DFT results

Nb2O2(Se2O5)(SeO3)2 (Pc), substitutional hafnium impurity at the niobium site, site 2a at 0.35 0.49 0.89 by r2SCAN with HSE06 band edges => number of unpaired electrons (q = +1) 0.00, number of unpaired electrons (q = 0) 1, number of unpaired electrons (q = -1) 0.00
copper(II) iodate (P21), (1 0 0) slab, O-terminated, with O and O beneath by DFT (r2SCAN) => perpendicular relaxation of the outermost oxygen atoms away from the slab's central plane -0.15 Å
AgSnO(PO4) (C2/c), substitutional antimony impurity at the tin site by DD-RSH-CAM => (+/−) transition level above the valence band 4.09 eV, (+/−) transition level below the conduction band 1.01 eV
LuNi4Cd (F-43m), (1 1 0) slab, terminated by a half-occupied layer of Ni, with LuNi2Cd beneath by DFT (r2SCAN) => specific surface energy 2.0 J/m^2
BaGaSnH (P3m1), substitutional silicon impurity at the gallium site by DD-RSH-CAM => (+/0) donor level above the valence band 0.82 eV, (+/0) donor level below the conduction band 0.00 eV
Ba2InGaO5 (Imma), substitutional tin impurity at the indium site by r2SCAN with HSE06 band edges => (+/0) donor level below the conduction band 0.02 eV
alpha-BaZr(PO4)2 (C2/m), (1 0 0) slab, O-terminated, with O and P beneath by DFT (r2SCAN) => energy of occupied surface states above the valence band maximum 1.76 eV, tensile surface stress τ averaged over in-plane directions 0.3 N/m
BaMo2(P2O7)2 (C2/c), (0 1 0) slab, terminated by 2 O (out of 6 O), with a half-occupied layer of Ba, 2 P, 4 O (out of 6 O) and 2 O beneath, from the bulk band edges by r2SCAN+U => valence band maximum below the vacuum level 5.4 eV
m-zirconia, defect pair of a substitutional chlorine impurity at the oxygen site and a substitutional magnesium impurity at the zirconium site by hybrid DFT (HSE06) (remark: the host may rearrange around Cl_O–Mg_Zr(+1)) => (3+/+) transition level above the valence band 0.67 eV, (3+/+) transition level below the conduction band 4.54 eV, (+/−) transition level above the valence band 1.19 eV, (+/−) transition level below the conduction band 4.01 eV
BaSrPtSi (R3m) by r2SCAN+rVV10 => layer-to-layer distance in the crystal 8.57 Å, shortest interatomic distance between layers 4.95 Å
BaSnS3 (Pnma), (1 1 2) slab, terminated by a half-occupied layer of S, with a half-occupied layer of S and 2 S beneath by r2SCAN+rVV10 => specific surface energy 0.6 J/m^2
Y2Cu2O5 (Pnma) by DFT (r2SCAN) => heat of formation -2.4 eV/atom; vs measured: Y2Cu2O5 (Pna21): formation enthalpy -2210 kJ/mol (powder, 298.15 K)
C6H12N2O6P2Zn2 (P21/c), (001) surface, ending in Zn over O, from the bulk band edges by r2SCAN+rVV10 => valence band maximum below the vacuum level 7.4 eV
baddeleyite-type hafnium oxide, defect pair of a substitutional nitrogen impurity at the oxygen site and an oxygen monovacancy by DFT (r2SCAN) => metastable (3+/2+) triple donor level above the valence band 0.55 eV, metastable (2+/+) double donor level above the valence band 0.42 eV
ordered InAs0.875P0.125 (F-43m), antisite phosphorus on the indium sublattice, site 16e at 0.13 0.13 0.13, in the growth that favours it most by r2SCAN+rVV10 with HSE06 band edges (remark: further charges may be stable) => formation energy (charge +2, Fermi level at VBM) 0.60 eV, formation energy (charge +1, Fermi level at VBM) 1.03 eV
Heusler Ni2TiGa, (1 1 0) slab, Ni2TiGa-terminated, with Ni2TiGa beneath by DFT (r2SCAN) => tensile surface stress τ averaged over in-plane directions 3.1 N/m